Simulation summary

Within r2SCAN meta-GGA, a (10-14)-oriented surface of Rh₅Ge₃ (R-3m) is found to have an E_surf of 1.6 J/m².
Vac_Al⁰ in AlReSi (P4/nmm) (in the aluminum-rich limit) was studied in r2SCAN meta-GGA, where its formation energy equals 2.5 eV.
ReLiO₃ (P2/c) was studied in r2SCAN meta-GGA, where its maximum magnetic moment on an individual atom equals 0.30 Bohr magnetons, its spontaneous magnetization equals 0.00 T and its magnetic energy difference ΔE = E_other − E_FM (lowest-energy other order) equals -7 meV per magnetic atom.
Within r2SCAN+rVV10, Pd₂RbGe₂ (I4/mmm) is found to have a mean specific surface energy of the Wulff polyhedron of 0.67 J/m², a relative area of the most exposed facet family in the Wulff construction of 30 %, a flatness of the equilibrium crystal shape of 1.67, an elongation of the equilibrium morphology of 1, a sphericity of the Wulff shape of 0.91 and an E_form (5 nm NP) of -0.215 eV per atom.
W₃TaN₆ (Pmn2₁) was studied in r2SCAN, from the Fermi surface, where its mean plasma frequency equals 2.13 eV.
Within HSEsol, In₂Ba₃P₄ (C2/c) is found to have a magnetization M of 0.0 μB per atom.
CdRu₂Cr₃Ge (P4/nmm) was studied in r2SCAN meta-GGA, where its volume per atom equals 15 Å^3/atom.
A (310)-oriented surface of Mo₃N₄ (Pm-3m) was studied in DFT (PBEsol) (remark: perhaps lowered by a distortion), where its E_surf equals 1.1 J/m².
Within HSE06+D3, anti-CdCl2-type Cs₂O is found to have a volume per atom of 33 Å^3/atom. Experiment gives it a volume of 33.10 Å³/atom (diffraction).
Within r2SCAN+rVV10, KNaH₄N₆O₁₈ (P1) is found to have a formation energy of -0.7 eV per atom.
SnMg₂Te₂I₂ (R-3m) was studied in r2SCAN+rVV10, where its magnetization M equals 0.0 μB per atom.
InFeZn₂O₅ (P6₃/mmc) was studied in HSE06 hybrid DFT, where its maximum magnetic moment on an individual atom equals 3.85 Bohr magnetons, its spontaneous magnetization equals 0.00 T and its magnetic energy difference ΔE = E_other − E_FM (lowest-energy other order) equals -195 meV per magnetic atom.
alpha-Bi2O2(SeO3) (Aem2) was studied in r2SCAN+rVV10 (on a learned potential's structures, which DFT didn't relax again where its forces were small, with any size correction from that potential's own relaxations), where its O vacancy migration barrier along the lowest-energy path equals 0.46 eV.
Cu₂Te₃ (C2/m) was studied in r2SCAN+rVV10, where its volume per atom equals 23 Å^3/atom.
Within G0W0 from r2SCAN (with r2SCAN's spin-orbit coupling added), Al₄C₂SeS (I-4) is found to have a theoretical lowest direct energy gap at the G0W0 level including spin–orbit interaction of 2.69 eV and a lowest direct bandgap relative to the fundamental bandgap (one-shot GW with spin-orbit interaction) of 0.00 eV.
Within r2SCAN meta-GGA, a (01-12)-oriented surface of skutterudite Co₂Ge₃S₃ (R-3) (nonmagnetic calculation) (remark: may be polar) is found to have an E_surf of 1.3 J/m².
Within r2SCAN meta-GGA, ZrLi₂TeO₆ (R3) is found to have a B_0 of 134 GPa.
Hᵢ in hexagonal GaYO₃ (P6₃cm) was studied in the study of a defect in HSE06 (on r2SCAN+rVV10's structures), where its E_C − E_D of interstitial hydrogen (HSE06) equals 0.85 eV, its defect acceptor ionization energy E_A − E_V calculated with HSE06 equals 3.94 eV and its HSE06 trap depth of the deepest defect level, relative to the nearest band edge equals 0.85 eV.
Within r2SCAN meta-GGA, Ni₂₂Y₇ (Fm-3m) is found to have a maximum magnetic moment on an individual atom of 0.48 Bohr magnetons, a spontaneous magnetization of 0.12 T, an absolute DOS spin polarization at E_F of 14 % and a magnetic energy difference ΔE = E_other − E_FM (lowest-energy other order) of 13 meV per magnetic atom.
SnAl₂ZnP₄ (I-4) was studied in SCAN, where its magnetization M equals 0.0 μB per atom.
Within r2SCAN meta-GGA, TiHf₂O₆ (P2₁/c) is found to have a formation energy of -3.6 eV per atom.
Within HSE06 hybrid DFT, LuTbBr₃ (C2/m) (remark: 4f levels left out) is found to have a theoretical E_g of 1.2 eV.
A (110)-oriented surface of TiAlAcSrO₆ (F-43m) was studied in r2SCAN meta-GGA, where its E_vac − E_VBM equals 6.1 eV.
Mo₇TaGe₁₆ (I4/mmm) was studied in r2SCAN meta-GGA, where its volume per atom equals 15 Å^3/atom.
Within r2SCAN meta-GGA, a (112)-oriented surface of SnMgRb₂O₄ (I-4) is found to have an E_surf of 0.7 J/m².
Hf₂ScCaON₃ (P4/nmm) was studied in DFT (PBEsol), where its volume per atom equals 12 Å^3/atom.
Within HSE06 hybrid DFT, Bi₃Sr₈AsTe₂ (C2) is found to have a theoretical E_g of 1.6 eV.
Within r2SCAN meta-GGA, a (10-11)-oriented surface of Ir₇Ta (P-6m2) is found to have an E_surf of 2.9 J/m².
Within r2SCAN+rVV10, AlZn₈Mg₇OF₃₁ (Cmm2) is found to have a crystal density of 4.17 g cm⁻³, an energy relative to competing phases of 19 meV/atom and a cohesive energy per atom of 4.47 eV per atom.
Fe2Au (I4/mmm) was studied in r2SCAN meta-GGA, where its formation energy equals 0.1 eV per atom.
Ni₅U (F-43m) was studied in r2SCAN, from the Fermi surface, where its mean plasma frequency equals 1.83 eV.
Ruddlesden–Popper Sn₂Sr₃O₇ (Cmc2₁) was studied in evGW0 from r2SCAN, where its minimum direct band gap (evGW0) equals 5.12 eV.